Simulation summary

compound; space group; case; method; heat of formation [eV/atom]; experimental value
CdNb2O6; Pbcn; -; r²SCAN; -2.61; -
LiCON; Pca2_1; -; r²SCAN; -0.97; -
LiIrO3; C2/m; -; r²SCAN; -1.17; -
ReNi2Os; Pmmn; -; r²SCAN; 0.05; -
Mn4Ni3Pd5; Pmmm; -; PBE; -0.16; -
Mn2NI; R-3m; -; r²SCAN; -0.30; -
LaRu4B4; P4_2/nmc; -; r²SCAN; -0.44; -
silver copper selenide; Cmcm; -; r2SCAN+rVV10; -0.05; -
inverse spinel copper cobaltite; Imma; -; r2SCAN+rVV10; -1.15; -
ordered PdBr0.5Cl1.5; P1; -; r2SCAN+rVV10; -0.59; -
perchlorobenzene; P-1; -; r2SCAN+rVV10; -0.13; C6Cl6 (P21/c): formation enthalpy = -127.6 kJ/mol (298 K, quoted from CRC Handbook)
V2B4O7(BO3); P321; -; PBE; -2.25; -
TlBiSe2; Fd-3m; -; r2SCAN+rVV10; -0.49; -
FeCoIr; I4mm; -; PBE; 0.02; -
Cr3Mn5As8; C2/m; -; r²SCAN; -0.44; -
Mg2Ni3O8; R3m; no spin; r2SCAN+U; -1.40; -
Li3BiO4; P2/c; -; PBE; -1.53; -
ordered BeTe0.75Se0.25; P-4m2; -; r²SCAN; -0.56; -
MnFeCrO4; Imma; -; r2SCAN+U; -2.05; -
K2CuMnF6; P4/mbm; -; PBE+U; -2.71; -
Ba2NiTcO6; P6_3mc; -; r²SCAN; -2.22; -
rubidium diuranate; P2_1/m; -; r2SCAN+rVV10; -3.07; Rb2U2O7 (phase not stated): formation enthalpy = -3232 kJ/mol (298.15 K, solution calorimetry)
Ba2TaO3N; Cmme; -; r²SCAN; -2.75; -
LiAgAl2Te4; I-42m; -; r2SCAN+rVV10; -0.59; -
NaCrVF6; Pc; -; r²SCAN; -3.08; -
Hg2PBrCl; C2/m; -; r²SCAN; -0.50; -
Rb2Te3; Cmc2_1; -; r²SCAN; -0.88; -
Pr6Fe13In; I4/mcm; -; r²SCAN; -0.04; -
Co3MnFeSe4; P-42m; -; r²SCAN; -0.29; -
CNCl; Pmmn; -; r2SCAN+D4; 0.32; -
NbHSe2; P63/mmc; -; PBE; -0.77; -
NiAlB; Pnma; -; PBE; -0.26; -